Simulation summary

When BeNb$_{2}$O$_{4}$ (space group P6$_{3}$/mmc) is calculated with HSE06 hybrid DFT, the calculated band gap is 2.36 eV.

We ran DD-RSH-CAM with spin-orbit coupling on TlNbO$_{2}$F$_{2}$ (space group Pc) and found that its calculated band gap is 5.09 eV.

We ran HSE06 hybrid DFT on ZnAlAsS (space group R3m) and found that its calculated band gap is 2.27 eV.

We ran HSE06 hybrid DFT on ZnTiN2 (space group Pna21) and found that its calculated band gap is 3.54 eV.

When TiGe$_{7}$O$_{16}$ (space group Fmmm) is calculated with HSE06 hybrid DFT, the calculated band gap is 3.81 eV.

When KMgAs (space group P4/nmm) is calculated with HSE06 hybrid DFT, the calculated band gap is 1.96 eV.

We ran r2SCAN meta-GGA on In$_{2}$WO$_{4}$ (space group P$\bar{3}$m1) and found that its calculated band gap is 2.28 eV.

We ran HSE06 hybrid DFT on LiSr$_{2}$InB$_{4}$O$_{10}$ (space group P2$_{1}$/c) and found that its calculated band gap is 5.86 eV.

We ran r2SCAN+rVV10 on Hg2W3MoSe8 (space group P-3m1) and found that its calculated band gap is 0.74 eV.

When 2H-BaCoO3 (space group P63/mmc) is calculated with HSE06 hybrid DFT, the calculated band gap is 2.59 eV.

We ran r2SCAN meta-GGA on Ba$_{2}$PbSc$_{2}$S$_{6}$ (space group C2/c) and found that its calculated band gap is 2.09 eV.

We ran HSE06 hybrid DFT on scandium orthoaluminate perovskite (space group Pnma) and found that its calculated band gap is 6.57 eV.

We ran G0W0 with spin-orbit coupling on MgAl$_{2}$BiSbTe (space group P3m1) and found that its calculated band gap is 0.89 eV.

We ran r2SCAN+rVV10 on zinc-blende technetium mononitride and found that its calculated band gap is 0.00 eV.

We ran r2SCAN+U on CuGeO$_{3}$ (copper metagermanate) (space group R$\bar{3}$) and found that its calculated band gap is 2.63 eV. In the lab, it shows a band gap of 3.47 eV (dehydrated dioptase type, powder, 300 K, UV-VIS reflectance).

We ran r2SCAN+U on Na$_{2}$CuZrO$_{4}$ (space group C2/m) and found that its calculated band gap is 1.98 eV.